DFT results

orthorhombic intermetallic Fe4Ni3Pt2 in Imm2, no. 44 / PBEsol+DMFT / largest persistent d-electron local moment in the paramagnet 2.518 μB / max. d-shell μ_inst 2.767 μB
CrMn3Ni2 in Amm2, at 12 GPa / DFT (PBEsol) / volume 10.0 A^3/atom
monoclinic intermetallic Fe2Pt3Cu2 in C2/m, no. 12 / HSE06 hybrid DFT / calculated band gap 0.00 eV
tetragonal intermetallic Ta6Mo in I4/mmm, no. 139, 1.5 GPa / OFR2 / volume 17.3 A^3/atom
tetragonal Sr2TiRuO6 (strontium titanium ruthenium oxide) in I4/mmm, no. 139 / HSE06 hybrid DFT / calculated band gap 0.00 eV
CoAl6Ge2 in P-62c / MACE-MPA-0 (machine-learned potential) / volume 16.1 A^3/atom
orthorhombic Rb2CuAgHfTe4 in C222, no. 21, 1 GPa / HSE06 hybrid DFT / calculated direct band gap 2.400 eV
monoclinic C3H9ClGe in P2_1/m, no. 11, 4 GPa / HSE06+D3 / calculated direct band gap 7.076 eV
rhombohedral ordered HgS0.25Se0.5Te0.25 in R3m, no. 160 / PET-MAD-S 1.6 (machine-learned potential) / volume 30.2 A^3/atom
Ta3Pd2PtIn3 in P-62m / DFT (PBEsol) (remark: without LO-TO splitting) / maximum zone-center phonon frequency (no LO-TO splitting) 202 cm-1
MgLaNi2Ga2 in P-3m1, +2.4% biaxial strain in the (0001) plane, other dimensions held / DFT (PBEsol) / calculated band gap 0.00 eV
orthorhombic TiMoAs2 (titanium molybdenum arsenide) in Pmc2_1, no. 26, ε_[001] = +1%, uniaxial / WC / D(E) averaged from about 0.2 eV below to about 0.2 eV above EF 0.464 states/eV per atom
Mn in Im-3m, at 10 GPa / DFT (PBEsol) / D_calc 9.014 g/cc / ⟨dNN⟩ 2.360 Å / minimum distance from Mn to any other atom 2.360 Å [experimental value: Mn (cubic (complex), I-43m) at ambient pressure: density 7.44 g/cm³ (295 K)]
monoclinic sodium metathioantimonite in C2/c, no. 15 / HSE06 hybrid DFT / volume 24.5 A^3/atom [experimental value: NaSbS2 (P-1): volume 23.95 Å³/atom (diffraction)]
Sr2PtAuGa12 in I4/mmm, +3% biaxial strain in the (100) plane / HISS / D(E) averaged from about 0.4 eV below to about 0.4 eV above EF 0.238 states/eV per atom / strain energy 13.27 meV/atom / ⟨σ∥⟩ (tension positive) 3.482 GPa
monoclinic ordered In0.125Ga0.125Al0.75Sb in Cm, no. 8 / r2SCAN meta-GGA / volume 30.1 A^3/atom
monoclinic TiCr2S6 (titanium chromium sulfide) in C2/m, no. 12, ε_[010] = +0.75%, uniaxial / rVV10 / maximum first-shell S–neighbour separation r_max 2.435 Å / mean lateral strain ε_lat -0.216 %
TaO2 in I41/a, +4.5% shear strain between [110] and [001] / r2SCAN meta-GGA / directionally averaged hole effective mass (harmonic mean) 2.540 m0 / strain energy 7.631 meV/atom / shear stress τ 4.643 GPa
trigonal Ta2IrO6 (tantalum iridium oxide) in P-3m1, no. 164, constrained to the Ru2IrO6 lattice / HSE06 hybrid DFT / calculated band gap 0.00 eV
hexagonal CaAs (calcium arsenide) in P-62m, no. 189, under uniaxial strain of +1% in the [0001] direction, other dimensions fixed / r2SCAN meta-GGA / ⟨dNN⟩ 2.779 Å / minimum first-shell coordination distance d_min of As 2.505 Å / maximum first-shell As–neighbour separation r_max 2.565 Å
SrCaCu4O4 in I-4m2, +6.75% shear strain between [100] and [001] / B1WC (remark: doubtful: the cells may differ in a second way, such as a distortion that only some of them made, so their differences needn't come from the stated change) / calculated band gap 2.84 eV
rhombohedral intermetallic Sr2Cu2Al in R-3m, no. 166, (0001) plane strained biaxially by +2.4% / HSE06 hybrid DFT / D(E) averaged from about 0.2 eV below to about 0.2 eV above EF 0.522 states/eV per atom
trigonal intermetallic Lu2Pt3PdGa2 in P3m1, no. 156 / MACE-MPA-0 (machine-learned potential) / volume 18.4 A^3/atom
LaFeCuAl5 in Imm2 / DFT (PBEsol) / wavenumber of the lowest-lying optical phonon at the Brillouin zone centre (negative if imaginary) 94.79 cm-1